Calculated properties

At the r²SCAN level, YCsTe2 in R-3m shows an electronic permittivity by r2SCAN of 5.81.

According to r²SCAN, Cu3TaTe4 in P-43m has an electronic permittivity by r2SCAN of 8.86.

At the r²SCAN level, TlKCl2 in P4/mmm shows an electronic permittivity by r2SCAN of 3.30.

According to r²SCAN, CsLiMoO4 (caesium lithium molybdate) in R3 has an electronic permittivity by r2SCAN of 2.59. Experiment gives CsLiMoO4 (F-43m) an electronic permittivity of 2.47 (from refractive indices by prism coupling, on a single crystal).